DFT results

Task: estimate the DFT (r2SCAN) result for ordered SrSe₀.₅S₀.₅ (R-3m, rhombohedral).
Answer: electronic part of the relative permittivity at the r²SCAN level 4.52

Q: What does DFT (r2SCAN) give for NaLi₂AlF₆ (I4₁/acd, tetragonal)?
A: The electronic part of the relative permittivity at the r²SCAN level is 1.85.

Task: estimate the DFT (r2SCAN) result for K₃BaCu₇S₆ (C2/m, monoclinic).
Answer: electronic part of the relative permittivity at the r²SCAN level 7.08

Q: What does DFT (r2SCAN) give for Li3NbO4 (Pmn21)?
A: The electronic part of the relative permittivity at the r²SCAN level is 3.07.

Q: What does DFT (r2SCAN) give for LuCoTeO₆ (P312, trigonal)?
A: The electronic part of the relative permittivity at the r²SCAN level is 4.58.

Task: estimate the DFT (r2SCAN) result for CuSnF3 (R3m).
Answer: electronic part of the relative permittivity at the r²SCAN level 4.33

Q: What does DFT (r2SCAN) give for Rb₂Ba(O₂)₂ (Ibam, orthorhombic)?
A: The electronic part of the relative permittivity at the r²SCAN level is 2.80.

Q: What does DFT (r2SCAN) give for NaCuSe (P4/nmm, tetragonal)?
A: The electronic part of the relative permittivity at the r²SCAN level is 7.17.

Q: What does DFT (r2SCAN) give for barium pyrosulfate (BaS₂O₇) (C2, monoclinic)?
A: The electronic part of the relative permittivity at the r²SCAN level is 2.40.

Task: estimate the DFT (r2SCAN) result for Ba₂InS₃Br (Amm2, orthorhombic).
Answer: electronic part of the relative permittivity at the r²SCAN level 4.36

Task: estimate the DFT (r2SCAN) result for LuYO2I2 (R3m).
Answer: electronic part of the relative permittivity at the r²SCAN level 4.47

Task: estimate the DFT (r2SCAN) result for BeSiO₃ (C222₁, orthorhombic).
Answer: electronic part of the relative permittivity at the r²SCAN level 2.77

Task: estimate the DFT (r2SCAN) result for RbHgNbF₆ (F-43m, cubic).
Answer: electronic part of the relative permittivity at the r²SCAN level 2.12

Q: What does DFT (r2SCAN) give for Cs₂NaAlF₆ (Fm-3m, cubic)?
A: The electronic part of the relative permittivity at the r²SCAN level is 2.23.

Q: What does DFT (r2SCAN) give for RbNaCdO₂ (Pnma, orthorhombic)?
A: The electronic part of the relative permittivity at the r²SCAN level is 3.63.

Q: What does DFT (r2SCAN) give for RbK₂As₇ (P-1, triclinic)?
A: The electronic part of the relative permittivity at the r²SCAN level is 5.22.

Q: What does DFT (r2SCAN) give for matlockite (lead fluorochloride)?
A: The electronic part of the relative permittivity at the r²SCAN level is 4.30.

Q: What does DFT (r2SCAN) give for KB₂H₇ (Imm2, orthorhombic)?
A: The electronic part of the relative permittivity at the r²SCAN level is 2.15.

Q: What does DFT (r2SCAN) give for chalcopyrite AIS (I-42d, tetragonal)?
A: The electronic part of the relative permittivity at the r²SCAN level is 6.67.

Q: What does DFT (r2SCAN) give for orthorhombic LuGaO₃?
A: The electronic part of the relative permittivity at the r²SCAN level is 4.21.

Task: estimate the DFT (r2SCAN) result for Na₅GaGe₂ (P2₁/m, monoclinic).
Answer: electronic part of the relative permittivity at the r²SCAN level 11.90

Q: What does DFT (r2SCAN) give for antifluorite lithium telluride?
A: The electronic part of the relative permittivity at the r²SCAN level is 4.56.

Task: estimate the DFT (r2SCAN) result for CsPH₂ (Amm2, orthorhombic).
Answer: electronic part of the relative permittivity at the r²SCAN level 3.52

Task: estimate the DFT (r2SCAN) result for rubidium perchlorate (RbClO₄) (Pnma, orthorhombic).
Answer: electronic part of the relative permittivity at the r²SCAN level 2.23

Task: estimate the DFT (r2SCAN) result for Nowotny–Juza LiCdP.
Answer: electronic part of the relative permittivity at the r²SCAN level 9.23

When SrF2 (Fm-3m) is measured, the electronic permittivity is 2.07 (on a single crystal).
Q: What does DFT (r2SCAN) give for cotunnite strontium fluoride?
A: The electronic part of the relative permittivity at the r²SCAN level is 2.32.

In the lab, Al2O3 (R-3c) shows an electronic permittivity of 3.1 (single crystal, 300 K).
Q: What does DFT (r2SCAN) give for corundum (aluminum oxide)?
A: The electronic part of the relative permittivity at the r²SCAN level is 3.05.

Task: estimate the DFT (r2SCAN) result for Ba₂GaTaO₆ (Fm-3m, cubic).
Answer: electronic part of the relative permittivity at the r²SCAN level 4.49

When TlCl (Pm-3m) is measured, the electronic permittivity is 5.19.
Task: estimate the DFT (r2SCAN) result for B2 thallium(I) chloride.
Answer: electronic part of the relative permittivity at the r²SCAN level 4.93

Q: What does DFT (r2SCAN) give for Ta₃SI₇ (Cm, monoclinic)?
A: The electronic part of the relative permittivity at the r²SCAN level is 7.68.

Task: estimate the DFT (r2SCAN) result for NaH2PO4 (Fdd2).
Answer: electronic part of the relative permittivity at the r²SCAN level 2.37

Task: estimate the DFT (r2SCAN) result for Zn₂GaPN₄ (I-42m, tetragonal).
Answer: electronic part of the relative permittivity at the r²SCAN level 5.15